Calculated properties

* cubic cadmium difluoride, -1% [001] uniaxial strain: PBE V/N 13.7 Å3/atom [measured: unstrained CdF2 (Fm-3m): volume = 13.03 Å³/atom (diffraction)]
* PbFBr [P4/nmm]: PBEsol elastic stiffness coefficient c33 46.32 GPa, elastic stiffness coefficient c44 21.11 GPa, Hill-averaged Poisson ratio 0.324, speed of sound (longitudinal, polycrystalline) 3.035 km/s, aggregate shear-wave velocity V_S 1.549 km/s, Debye temperature (elastic) 185.6 K
* tetragonal lead(II) titanate [P4mm]: PBEsol aggregate shear-wave velocity V_S 2.418 km/s, Debye temperature (elastic) 343.9 K [measured: Debye temperature = 337 K (polycrystal, calorimetric, specific heat)]
* Ca3AsCl3 [Pm-3m], in the unit cell of Ca3PCl3: PBEsol calculated minimum direct energy gap 1.574 eV
* TiNiSi [F-43m], -1.2% [001] uniaxial strain: HSE06 calculated bandgap 1.02 eV
* zinc-blende BeSe [F-43m], -1.2% uniaxial strain along [110]: B3LYP calculated bandgap 4.02 eV [measured: unstrained BeSe (F-43m): band gap = 4.0 eV]
* InB2P2As [P3m1]: PET-OMat-S (machine-learned potential) G_Hill 51.21 GPa, Young's modulus E in the Hill approximation 130.2 GPa, elastic stiffness coefficient c11 147.4 GPa, elastic stiffness coefficient c12 30.80 GPa, elastic stiffness coefficient c13 83.91 GPa, elastic stiffness coefficient c33 210.9 GPa
* antifluorite diiridium phosphide: MACE-MPA-0 (machine-learned potential) heat of formation -0.41 eV/atom
* nickel monohydride [Fm-3m]: PET-OMAD-S (machine-learned potential) speed of sound (longitudinal, polycrystalline) 6.884 km/s, aggregate shear-wave velocity V_S 3.616 km/s, Debye temperature (elastic) 656.1 K [measured: Debye temperature = 366 K]
* L11 PtCu: PBEsol lattice constant a 2.698 Å, c-axis lattice parameter 12.75 Å, crystallographic density D_x 16.02 g/cm3, ⟨d_NN⟩ 2.635 Å [measured: a = 2.7, c = 12.9 Å (L1_1 (rhombohedral, ordered)); PtCu (hongshiite, R-3m): density = 15.75 g/cm³]
* LaIrSi3 [I4mm]: r2SCAN V/N 18.1 Å3/atom [measured: volume = 18.04 Å³/atom (diffraction)]
* copper thiogallate [R-3m]: r2SCAN V/N 19.2 Å3/atom [measured: CuGaS2 (I-42d): volume = 18.75 Å³/atom (diffraction)]
* HfNiGe [F-43m], ε_biax = -3.6% in the (001) plane: r2SCAN calculated minimum direct energy gap 1.337 eV
* Ga2Cu [P-3m1]: r2SCAN crystallographic density D_x 7.539 g/cm3, ⟨d_NN⟩ 2.544 Å, lattice constant a 2.937 Å, c-axis lattice parameter 5.985 Å, mean distance between the gallium site and the 12 closest atoms 2.797 Å
* KLiTe [P4/nmm]: LDA CBM effective mass 0.23 m0
* AlCu [R-3m]: AM05 ρλ perpendicular to the c-axis 6.916 10⁻¹⁶ Ω m², c-axis resistivity scaling figure of merit (ρ_0λ) 10.23 10⁻¹⁶ Ω m²